First-principles data

Crystal & Space group & Method & Remark & Volume [Å^3/atom] & expt. \\
\hline
LiMg5 & P-62m & DFT (PBE) & - & 22.2 & - \\
Si4Ge2CSn & P3m1 & PET-MAD-S 1.6 (machine-learned potential) & - & 19.7 & - \\
Hf3W3Sb2 & R32 & DFT (PBE) & - & 18.9 & - \\
Hf4AuZn & C2/m & PW91 & - & 20.2 & - \\
InGa2Al3As5P & Cm & DFT (PBEsol) & - & 23.1 & - \\
rhombohedral Bi & - & DFT (PBEsol) & - & 34.8 & volume = 35.39 Å³/atom (diffraction) \\
ordered Mg0.75Zn0.25S & Cmmm & SevenNet-0 (machine-learned potential) & - & 17.5 & - \\
ordered InSb0.25As0.75 & P-43m & WC & - & 30.3 & - \\
ordered Ga0.5Al0.5As0.75P0.25 & Pm & DFT-LDA & - & 21.8 & - \\
Na2PtC2 & P-3m1 & PET-OMat-S (machine-learned potential) & - & 18.7 & - \\
hexagonal close-packed Pd & - & EAM (force field) & - & 14.8 & Pd (Fm-3m): volume = 14.75 Å³/atom (diffraction) \\
WSiC2 & P-4m2 & DFT (PBEsol) & - & 11.7 & - \\
SnBiSbTe4 & R3m & rev-vdW-DF2 & - & 33.4 & - \\
wurtzite AlP & P63mc & DFT (PBE) & - & 20.9 & - \\
Si4Ge3C & Cm & GFN1-xTB (tight binding) & - & 19.6 & - \\
ilmenite-type MnNiO3 & R-3 & PET-OMat-S (machine-learned potential) & not the ground state & 9.9 & - \\